BaPd4SnAs2 (P4/mmm) was studied in DFT-r2SCAN, where its calculated band gap including spin-orbit coupling equals 0.00 eV. Ga<sub>4</sub>AuSe<sub>7</sub> (Pmn2<sub>1</sub>) was studied in DFT-HSE06, where its calculated band gap including spin-orbit coupling equals 0.00 eV. Within DFT-HSE06, Bi<sub>2</sub>Au<sub>9</sub>La (R-3m) is found to have a calculated band gap including spin-orbit coupling of 0.00 eV. Within DFT-HSE06, SnSc<sub>6</sub>Ge<sub>2</sub>Se<sub>3</sub> (C2/m) is found to have a calculated band gap including spin-orbit coupling of 0.00 eV. V<sub>3</sub>TaC (Pnma) was studied in DFT-r2SCAN, where its calculated band gap including spin-orbit coupling equals 0.00 eV. Within DFT-r2SCAN, Au<sub>5</sub>ZrSc<sub>4</sub> (Pmmm) is found to have a calculated band gap including spin-orbit coupling of 0.00 eV. WNi2Pd5 (Pbam) was studied in DFT-r2SCAN, where its calculated band gap including spin-orbit coupling equals 0.00 eV. AgPt<sub>2</sub>Ba<sub>5</sub> (I4/mcm) was studied in DFT-r2SCAN, where its calculated band gap including spin-orbit coupling equals 0.00 eV. In<sub>3</sub>PtY<sub>4</sub> (P4/mmm) was studied in DFT-r2SCAN, where its calculated band gap including spin-orbit coupling equals 0.00 eV. SrAuAl2 (Cmcm) was studied in DFT-r2SCAN, where its calculated band gap including spin-orbit coupling equals 0.00 eV. AlCr<sub>7</sub>VTa<sub>3</sub> (P3m1) was studied in DFT-r2SCAN, where its calculated band gap including spin-orbit coupling equals 0.00 eV. ordered Hf<sub>0.5</sub>Zr<sub>0.5</sub>Rh (Amm2) was studied in DFT-r2SCAN, where its calculated band gap including spin-orbit coupling equals 0.00 eV. 1T-titanium ditelluride (P-3m1) was studied in r²SCAN+rVV10, where its calculated band gap including spin-orbit coupling equals 0.00 eV. In the lab, TiTe2 (P-3m1) shows a band gap of 0 eV (metallic, no gap). NaIrAs (P4/nmm) was studied in DFT-r2SCAN, where its calculated band gap including spin-orbit coupling equals 0.00 eV. Within DFT-r2SCAN, Sn<sub>4</sub>ZnIr<sub>3</sub>Ba<sub>2</sub> (P-4m2) is found to have a calculated band gap including spin-orbit coupling of 0.00 eV. InPtIrMg (F-43m) was studied in DFT-r2SCAN, where its calculated band gap including spin-orbit coupling equals 0.00 eV.